{"formula": "PbBr2", "sg": "P63/m", "xc": "r2SCAN", "ΔHf [eV per atom]": -1.06, "observed": "PbBr2 (PbCl2 type, Pnma): formation enthalpy = -66.2 kcal/mol (298 K)"}
{"formula": "tetragonal Ce2AuN2Br", "sg": "P4/nmm, no. 129", "xc": "r2SCAN", "rigidity modulus [GPa]": 26, "Young's modulus [GPa]": 64}
{"formula": "trigonal LaIrI", "sg": "P-3m1, no. 164", "xc": "HSE06+D3", "volume [Å³/atom]": 30.1}
{"formula": "CuAu-ordered copper indium sulfide", "sg": "P-4m2, no. 115", "xc": "PBE", "volume [Å³/atom]": 21.8, "observed": "CuInS2 (I-42d): volume = 21.04 Å³/atom (diffraction)"}
{"formula": "tetragonal Fe3CoRh2Si2", "sg": "P-4m2, no. 115", "xc": "r2SCAN", "max. atomic moment [μ_B]": 3.15, "magnetic polarization J [T]": 1.32, "magnitude of the spin polarization at the Fermi level [%]": 94, "lowest energy among non-FM spin configurations, referenced to FM [meV per magnetic atom]": 70}
{"formula": "tetragonal Rb2Sr(O2)2", "sg": "I-42d, no. 122", "xc": "r2SCAN", "ΔHf [eV per atom]": -1.57}
{"formula": "monoclinic cadmium orthotellurate", "xc": "HSE06", "computed direct gap Eg^dir [eV]": 2.38}
{"formula": "RaZrSe3", "sg": "Pm-3m", "xc": "HSE06", "computed direct gap Eg^dir [eV]": 1.15}
{"formula": "tetragonal CsNaS", "sg": "P4/nmm, no. 129", "xc": "HSEsol", "magnetic moment [Bohr magnetons per atom]": 0.00}
{"formula": "TlNi3O6", "sg": "C2/m", "xc": "r2SCAN+U", "ΔHf [eV per atom]": -0.89}
{"formula": "2H-AuAlO2", "xc": "r2SCAN+rVV10", "rigidity modulus [GPa]": 78, "Young's modulus [GPa]": 206}
{"formula": "monoclinic RuOF3", "sg": "Cc, no. 9", "xc": "r2SCAN", "ρ [g/cm^3]": 4.72, "energy relative to the most stable decomposition products [meV atom⁻¹]": -25, "E_coh per atom [eV per atom]": 4.06}